Simulation summary

SbOF₃ in P2₁/c by r2SCAN+rVV10 → cell volume per atom 13.3 Å^3/atom
kesterite-type CZTSe by r²SCAN → cell volume per atom 23.1 Å^3/atom [expt.: Cu2ZnSnSe4 (I-42m): volume 22.93 Å³/atom (diffraction)]
Cd₀.₇₄₃Ge₀.₂₅₇Te in F4̄3m, disordered solid solution by r2SCAN+rVV10 (remark: The cell didn't keep the structure that is given, since its atoms moved up to 1.1 Å from their sites, so its values are those of a distorted form) → cell volume per atom 33.5 Å^3/atom
sinoite (disilicon dinitride oxide) by r²SCAN → cell volume per atom 11.9 Å^3/atom [expt.: volume 11.81 Å³/atom (diffraction)]
Sr₃Si₀.₂₅Ge₀.₇₅O in Pnma, disordered solid solution by r2SCAN+rVV10 → cell volume per atom 25.4 Å^3/atom
Ge₀.₆₂₂Cd₀.₃₇₈Te in R3m, disordered solid solution by r2SCAN+rVV10 → cell volume per atom 27.3 Å^3/atom
Fe3O2(BO3) in P2/m by r2SCAN+U → cell volume per atom 10.0 Å^3/atom [expt.: volume 9.95 Å³/atom (diffraction)]
In₂V₂O₇ in Cm by r2SCAN+U → cell volume per atom 13.3 Å^3/atom